DFT results

rhombohedral Ca2N (dicalcium nitride) (space group R-3m) by rVV10 → B_0 36 GPa; vs measured: bulk modulus 45 GPa (synchrotron powder XRD in a diamond-anvil cell at room temperature)